First-principles data

- B2CNi2Y [I4/mmm]: GGA-PBEsol ρ(300 K) 29.2 micro-ohm cm; vs experiment: resistivity 50 μΩ cm (polycrystal, 300 K, four-probe)
- hexagonal MoP, under uniaxial strain of -1% in the [11-20] direction: GGA-PBEsol ρ(300 K) 10.1 micro-ohm cm
- CN2Nb2W [P-6m2]: GGA-PBEsol ρ(300 K) 36.0 micro-ohm cm
- body-centered cubic Ta: r2SCAN meta-GGA ρ(300 K) 14.4 micro-ohm cm; vs experiment: resistivity 13.5 μΩ cm (298 K)
- φ-AgIn2 [I4/mcm]: r2SCAN meta-GGA ρ(300 K) 13.3 micro-ohm cm
- cubic O3Re, under uniaxial strain of -2.25% in the [110] direction: GGA-PBEsol ρ(300 K) 4.9 micro-ohm cm; vs experiment: unstrained O3Re (Pm-3m): resistivity 10 μΩ cm (300 K)
- ordered Hf0.25Zr0.25Ti0.5N [P4mm]: GGA-PBEsol ρ(300 K) 25.1 micro-ohm cm
- CsCl-type RuSi [Pm-3m]: GGA-PBEsol ρ(300 K) 4.5 micro-ohm cm
- Cu2NiPt [I4/mmm]: GGA-PBEsol ρ(300 K) 6.8 micro-ohm cm
- body-centered cubic Li: GGA-PBEsol ρ(300 K) 11.1 micro-ohm cm; vs experiment: resistivity 8.47 μΩ cm (273 K)
- C3HfTa2 [P-3m1]: r2SCAN meta-GGA ρ(300 K) 20.9 micro-ohm cm
- fluorite-type LaH2 [Fm-3m], -0.5% biaxial strain in the (001) plane: GGA-PBEsol ρ(300 K) 16.2 micro-ohm cm; vs experiment: unstrained LaH2 (Fm-3m): resistivity 30 μΩ cm (295 K)
- tetragonal H2Hf, -0.8% isotropic strain within the (001) plane: GGA-PBEsol ρ(300 K) 13.2 micro-ohm cm
- Ag: r2SCAN meta-GGA ρ(300 K) 1.8 micro-ohm cm; vs experiment: resistivity 1.59 μΩ cm (cubic, 293 K)
- alpha-Sc: r2SCAN meta-GGA ρ(300 K) 57.9 micro-ohm cm; vs experiment: resistivity 61 μΩ cm (hexagonal close packed, 293 K)
- hexagonal close-packed Lu, +3% isotropic strain within the (0001) plane: GGA-PBEsol ρ(300 K) 36.4 micro-ohm cm; vs experiment: unstrained Lu (P63/mmc): resistivity 58.8 μΩ cm (298 K)